[rVV10] β-MgCl2 (P-3m1, No. 164), two-dimensional structure, 4 layers: ionisation energy = 8.13 eV
[PW91] wurtzite CdS (P63mc), (11-20) surface, 8.4 Å film: ionisation energy = 6.11 eV [observed: CdS (P63mc): ionisation energy = 7.21 eV]
[HSE] Sn3SSe2 (P-3m1), (10-10) surface, 7.2 Å film: ionisation energy = 5.25 eV
[DFT-LDA] tetragonal SnSiO4 (P-421m, No. 113), (100) surface plane, 9.1 Å film: ionisation energy = 7.60 eV
[GGA-PBE] wurtzite MgTe (P63mc), (11-20) surface, 6.9 Å film: ionisation energy = 5.77 eV
[r2SCAN+D3(BJ)] HfPt2S6 (P-31m), sheet, 2 layers: ionisation energy = 6.33 eV
[HSE] CsI, thin film exposing the (110) face, about 10 Å thick: ionisation energy = 5.50 eV
[HSEsol] Sb4S3SeTe2, Sn incorporated on the Sb sublattice (Sn(Sb)) (site 3 of 4) in a sheet, 1 in 16 (remark: doubtful): ionisation energy = 5.38 eV
[r2SCAN+rVV10] beta-InSe, two-dimensional structure, 2 layers: ionisation energy = 5.96 eV
[PBE+D3(BJ)] GaInSe2, two-dimensional structure: ionisation energy = 5.81 eV
[r²SCAN] SnSi2 (I-4m2), (100) surface, 4.1 Å film, hydrogen-capped: ionisation energy = 4.96 eV
[GGA-PBE] cotunnite-type CaH2 (Pnma, No. 62), (010) surface plane, 8.9 Å film: ionisation energy = 4.46 eV
[GGA-PBEsol] SiO2, thin film exposing the (001) face, about 8 Å thick, with Hf for the outermost Si: ionisation energy = 2.59 eV
[PBE0@PBE] monoclinic ZnCdCl4 (P2/m, No. 10), two-dimensional structure, 1 layer: ionisation energy = 9.21 eV
[HSE06@PBE] zinc blende InP (F-43m, No. 216), (110) surface plane, 16.9 Å film: ionisation energy = 5.55 eV [observed: ionisation energy = 5.69 eV (zincblende, (110) face, 300 K, photoemission)]
[PBE0@PBE] AlN, thin film exposing the (11-20) face, about 8 Å thick: ionisation energy = 6.95 eV
[GGA-PBEsol] AlBN2 (R3m), (11-20) surface, 8.5 Å film: ionisation energy = 5.05 eV
[GGA-PBEsol] SnGe2Se3 (Cm), (010) surface, 4.0 Å film: ionisation energy = 4.91 eV
[DFT-LDA] orthorhombic GeS, two-dimensional structure, 1 layer: ionisation energy = 5.07 eV [observed: GeS (orthorhombic (GeS-type, Pnma)): ionisation energy = 5.7 eV (photoemission)]
[GGA-PBE] ZnGeCSe (R3m), (11-20) surface, 7.1 Å film: ionisation energy = 4.92 eV
[r²SCAN] SnPbTe2, thin film exposing the (110) face, about 10 Å thick ({100} on the underlying cubic axes): ionisation energy = 4.05 eV
[r²SCAN] monoclinic Ga6P3Sb2As (C2, No. 5), (100) surface plane, 6.1 Å film: ionisation energy = 5.36 eV
[GGA-PBEsol] rhombohedral GaInNSb (R3m, No. 160), (11-20) surface plane, 7.8 Å film: ionisation energy = 4.48 eV
[rev-vdW-DF2] monoclinic WSeS (C2/m, No. 12), two-dimensional structure, 1 layer: ionisation energy = 5.48 eV